Computed values

Formula  Symmetry  Case  Functional  Remark  Result  experiment
monoclinic SrAuSi2P3  P2_1/m  -  SevenNet-0 (machine-learned potential)  -  Debye characteristic temperature from elastic data 155.3 K  -
orthorhombic RuAl2  Fddd  biaxially strained by -1% in the (100) plane  r2SCAN  without LO-TO splitting  maximum zone-center phonon frequency (no LO-TO splitting) 486 1/cm  -
tetragonal Sn2CuIn  P4/mmm  -  PBEsol  -  lowest zone-centre optic mode frequency (negative when imaginary) -50.22 1/cm  -
monoclinic Ba2AgAuO4  C2/m  -  CAM-B3LYP  -  computed band gap E_g 5.76 eV  -
rhombohedral Sr3TaVO8  R3m  lattice parameters set to Sr3VAsO8 values  HISS  -  computed band gap E_g 6.40 eV  -
orthorhombic ordered Rb0.5Li0.5Br  Immm  +1.5% axial strain in the [100] direction  r2SCAN  -  unit-cell parameter a 4.368 angstrom; lattice parameter b 7.512 angstrom; c-axis lattice parameter 15.48 angstrom; density 3.297 g cm⁻³; average nearest-neighbor distance ⟨d_NN⟩ 2.762 angstrom; shortest Br–X distance (X in the first shell) 2.502 angstrom  -
rhombohedral Zn2BiSbO6  R-3  -  SCAN+rVV10  -  average electron effective mass 0.34 m_e  -
α-beryllium dichloride  -  -  r2SCAN+D3(BJ)  without LO-TO splitting  maximum zone-center phonon frequency (no LO-TO splitting) 693 1/cm  -
CdO  F-43m  -  HSE06  doubtful: it includes the strain energy of another functional's geometry  formation energy -1.02 eV per atom  CdO (fcc, Fm-3m): formation enthalpy = -258.2 kJ/mol (298 K)
orthorhombic Nb2Pd  Fmmm  biaxially strained by +1% in the (100) plane  r2SCAN  -  unit-cell parameter a 3.542 angstrom; lattice parameter b 4.342 angstrom; c-axis lattice parameter 13.17 angstrom; density 9.582 g cm⁻³; average nearest-neighbor distance ⟨d_NN⟩ 2.785 angstrom; shortest Nb–X distance (X in the first shell) 2.785 angstrom  -
rhombohedral Sc2GeO4  R-3m  -  r2SCAN+D3(BJ)  -  mean atomic volume 14.2 Å³/atom  -
lithium niobite (LiNbO2)  -  biaxially strained by +2.4% in the (11-20) plane  r2SCANh  -  computed min. direct gap 2.152 eV  -
rhombohedral ZnSnP2 (zinc tin diphosphide)  R3m  -  PBEsol  -  mean atomic volume 22.3 Å³/atom  -
monoclinic NiFe5  P2/m  -  PBEsol+SOC  -  total magnetic moment per atom 2.21 Bohr magnetons per atom  -
TaTi3C4  Pm-3m  -  MACE-MPA-0 (machine-learned potential)  -  formation energy -0.86 eV per atom  -
monoclinic MgLa2TiO6  C2/m  -  PBEsol  -  static dielectric constant 37.1  MgLa2TiO6 (P21/c): static permittivity = 27.6 (powder, microwave resonator)